- ScAg8Zn2 (space group C2/m), (1 1 0) slab, 4.0 Å film: HSE calculated bandgap 0.00 eV
- HfZrBi (space group Pnma), (1 0 0) slab, 11.2 Å film: r2SCAN+SOC calculated bandgap 0.00 eV
- RbTlI2 (space group R3m), (11-20) surface, 14.7 Å film: GGA-PBEsol calculated bandgap 2.76 eV
- vanadium(III) oxyfluoride (VOF) (space group P41212), (0 0 1) slab, 12.1 Å film: HISS calculated bandgap 3.58 eV
- BaGa2Ge2 (space group Cmcm): HSE calculated bandgap 0.00 eV
- MgMnP (space group P4/nmm): PBEsol+DMFT calculated bandgap 0.00 eV
- ordered Sr0.5Ca0.5Ga, (010)-oriented film, about 8 Å thick (on the ordered crystal's own axes): HSE calculated bandgap 0.00 eV
- AuSn2Sb (space group R-3m), (11-20) slab, 4.2 Å film: HISS calculated bandgap 0.00 eV
- ordered Zr0.5Ti0.5Sb (space group P21), (1 0 0) slab, 11.0 Å film: HSE calculated bandgap 0.00 eV
- Ca3Mg4Sc (space group P4/mmm), (1 1 0) slab, 13.4 Å film: HSE calculated bandgap 0.00 eV
- BaCuGa2 (space group Cmcm): HSE calculated bandgap 0.00 eV
- powellite (calcium molybdate), (0 0 1) slab, 8.5 Å film: DFT-LDA calculated bandgap 3.30 eV [experimental value: bulk CaMoO4 (tetragonal scheelite, I41/a): band gap = 4.5 eV (single crystal, optical absorption)]
- SrCuBi (space group P63/mmc), (11-20) surface, 6.9 Å film: HSE12 calculated bandgap 0.74 eV
- Nb2Co2GaSb (space group I-42d): HSE calculated bandgap 1.26 eV
- CuAg2InP2O8 (space group C2/m): HSE calculated bandgap 2.47 eV
- MnSe2O5 (space group C2/c): HSE calculated bandgap 3.74 eV
- Al2TeSe4 (space group I4/m): HSEsol calculated bandgap 2.22 eV
- In2AlNAs2 (space group I-4m2), (1 0 0) slab, 7.9 Å film: HSEsol calculated bandgap 0.51 eV
- BaNiO2 (space group Cmcm), (1 0 0) slab, 5.6 Å film: HSE calculated bandgap 1.92 eV
- Ba2Ag, (100)-oriented film, about 12 Å thick, with Cd for the outermost Ag: HSE calculated bandgap 0.00 eV
- Ga2AlP3 (space group C2), (100) surface, 17.3 Å film: HSE06@PBE calculated bandgap 1.84 eV
- MoPt (space group Pmma), (110) surface, 7.0 Å film: HSEsol calculated bandgap 0.00 eV
- NaRhS2 (space group P-3m1): r2SCAN+rVV10 calculated bandgap 1.20 eV
- CaZnO2 (space group Pnma), (001) surface, 10.7 Å film: r2SCAN+D3(BJ)-ATM calculated bandgap 2.33 eV